DFT results

crystal	symmetry	system	method	theoretical lowest direct bandgap [eV]	experimental value
aluminum oxide	Pnnm	-	GGA-PBE	3.396	Al2O3 (R-3c): band gap = 8.8 eV
Sc3InAlN5	I4mm	-	LDA	0.215	-
Sr2PdO3 (001)	Immm	slab thickness = 6.4 Å	rev-vdW-DF2	0.370	-
BAlN2	Pmn2_1	-	PBE0@PBE	6.675	-
InAlSb2 (11-20)	R3m	slab thickness = 6.8 Å	revTPSS	0.401	-
PAsO4	Pnma	2D sheet, 2-layer slab	PBE+D3(BJ)	4.143	-
Si2GeN4	P2_1/m	-	HSE	5.402	-
MgCd2O3 (11-20)	P3m1	slab thickness = 3.4 Å	HSE06@PBE	3.139	-
rutile germania	-	-	HSE06@PBE	3.426	band gap = 4.68 eV (rutile, 10 K, optical absorption)
auric oxide (010)	Fdd2	slab thickness = 9.6 Å	GGA-PBE	0.304	-
SnGe2 (11-20)	P3m1	6.3 Å film with H-terminated surfaces	GGA-PBE	1.320	-
gallium niobate (100)	C2/m	slab thickness = 11.9 Å	GGA-PBEsol	3.428	-
o-hafnia (100)	Pca2_1	slab thickness = 5.2 Å	HSE06@PBE	5.851	bulk HfO2 (monoclinic, P21/c): smallest direct gap = 5.61 eV (powder, 300 K, diffuse reflectance)
Sn3S4Se2	Cm	2D sheet, 2-layer slab	HSE06@PBE	1.592	-
SnGeBi4Te8	P-1	2D sheet, layer count 1	HSE06@PBE	1.331	-
wurtzite GaAs	P63mc	(10-10) surface, 13.8 Å film	GGA-PBEsol	0.843	bulk GaAs (sphalerite, F-43m): band gap = 1.42 eV (298 K)